Task: estimate the HSE06 result for skippenite (Bi2TeSe2) [R-3m].
Answer: theoretical electronic band gap 1.25 eV
In experiments on Bi2TeSe2 (alloy, R-3m), the band gap is 0.25 eV (ARPES at 10-80 K).

Task: estimate the PBE result for CeCr₂Si₂N [P4/mmm].
Answer: theoretical electronic band gap 0.00 eV

Task: estimate the HSE06 result for copper sulfide (Cu₂S) [C2/c].
Answer: theoretical electronic band gap 0.72 eV
In experiments on Cu2S (phase not stated), the band gap is 1.2 eV (0 K).

Q: What does HSE06 give for Pb₂BiO₂(PO₄) [Cmc2₁]?
A: The theoretical electronic band gap is 4.03 eV.

Task: estimate the HSE06 result for barium thorium oxide (BaThO₃) [Imma].
Answer: theoretical electronic band gap 5.10 eV

Task: estimate the r2SCAN+U result for potassium sodium chromium oxide (KNaCrO₄) [Imma].
Answer: theoretical electronic band gap 3.07 eV

Q: What does DD-r2SCANH with spin-orbit coupling give for Sb₂SeS₂ [P2₁]?
A: The theoretical electronic band gap is 1.93 eV.
Experimentally, Sb2SeS2 (alloy, Pnma) has a band gap of 1.42 eV (film, optical transmission).

Q: What does r2SCAN+U give for lithium manganese rhenium oxide (LiMnRe₃O₁₂) [R3]?
A: The theoretical electronic band gap is 3.18 eV.

Task: estimate the DD-r2SCANH result for potassium lithium scandium phosphide (K₂LiScP₂) [Ibam].
Answer: theoretical electronic band gap 2.58 eV

Q: What does HSE06 give for SrGeO₃ [R3̄]?
A: The theoretical electronic band gap is 5.35 eV.
In the lab, SrGeO3 (cubic perovskite, Pm-3m) shows a band gap of 2.7 eV.

Q: What does HSE06 give for potassium lithium aluminum sulfide (KLiAl₂S₄) [P2₁]?
A: The theoretical electronic band gap is 4.76 eV.

Task: estimate the r2SCAN result for Mg₆CdPb₃ intermetallic [P3̄m1].
Answer: theoretical electronic band gap 0.00 eV